Pt-Zn-Al compound PtZnAl4 in I422, -0.8% strain applied along the [001] axis by PET-OMAD-S (machine-learned potential) → V/N 15.8 Å3/atom
In6GaAlN8 (indium gallium aluminum nitride) in P3m1, -3% strain applied along the [0001] axis by PET-OMat-S (machine-learned potential) → V/N 14.5 Å3/atom
ScCd2SbO6 in Fm-3m by GGA-PBEsol → V/N 12.5 Å3/atom
TiAlPbLaO6 in P4_2/mmc by PET-MAD-S 1.6 (machine-learned potential) → V/N 11.5 Å3/atom
YSc2In2N5 in R3m, -1.5% biaxial strain in the (0001) plane by GGA-PBE → V/N 12.5 Å3/atom
lacunar spinel GaV4S8 in F-43m, biaxially strained by -0.8% in the (110) plane by CHGNet 0.3.0 (machine-learned potential) → V/N 17.5 Å3/atom; vs measured: unstrained GaV4S8 (F-43m): volume = 17.34 Å³/atom (diffraction)
La3NbO7 (lanthanum niobium oxide) in Cmcm, biaxially strained by +3% in the (001) plane by GGA-PBE → V/N 15.9 Å3/atom; vs measured: unstrained La3NbO7 (Cmcm): volume = 15.01 Å³/atom (diffraction)
Ba2TiSnO6 (barium titanium tin oxide) in P4/mmm, biaxially strained by -0.75% in the (110) plane by PET-MAD-S 1.6+D3(BJ) (machine-learned potential) → V/N 13.2 Å3/atom
Ti-Co-Al compound TiCo4Al8 in I4/mmm by SevenNet-0 (machine-learned potential) → V/N 13.5 Å3/atom
Ni-Cu-Al compound Ni2Cu3Al3 in P-6m2 by PET-OMat-S (machine-learned potential) → V/N 13.2 Å3/atom
WTe2 (tungsten telluride) in R3m by optB88-vdW → V/N 27.1 Å3/atom
SrCaCu2O4 in P4/mmm by GGA-PBEsol → V/N 12.3 Å3/atom
InBP2 in C2/m by GGA-PBE → V/N 17.2 Å3/atom
Co-Ni-Cu-Al compound Co2Ni2Cu4Al7 in P3m1, biaxially strained by -1.2% in the (0001) plane by GGA-PBE → V/N 14.0 Å3/atom
rock-salt LaN in Fm-3m by PET-OMat-S (machine-learned potential) → V/N 18.7 Å3/atom; vs measured: volume = 18.62 Å³/atom (diffraction)
Cs3TiF7 (cesium titanium fluoride) in P4/mbm by PET-MAD-S 1.6 (machine-learned potential) → V/N 20.2 Å3/atom; vs measured: volume = 20.60 Å³/atom (diffraction)
ordered AlSe0.5S0.5 in P-6m2 by PET-OMAD-S+D3(BJ) (machine-learned potential) → V/N 21.9 Å3/atom
Cd4SSeTe2 in P-42m by Stillinger-Weber (force field) → V/N 29.9 Å3/atom
full-Heusler SnFe2Ti, biaxially strained by -1.5% in the (001) plane by LDA → V/N 12.8 Å3/atom; vs measured: unstrained SnFe2Ti (Fm-3m): volume = 14.01 Å³/atom (diffraction)
CaZnO2 (calcium zinc oxide) in P-4m2, biaxially strained by -0.75% in the (001) plane by GGA-PBEsol → V/N 13.0 Å3/atom
SbVAs2F2 in P-6m2, biaxially strained by -1.5% in the (0001) plane by PBE+D3(BJ) → V/N 16.2 Å3/atom
ordered Cd0.5Zn0.5O in P3m1, biaxially strained by -0.5% in the (0001) plane by GGA-PBEsol → V/N 13.9 Å3/atom
CdPbSTe in P4/mmm by rSCAN → V/N 28.0 Å3/atom
CePbAl2O6 (cerium lead aluminum oxide) in R32 by GGA-PBE → V/N 11.1 Å3/atom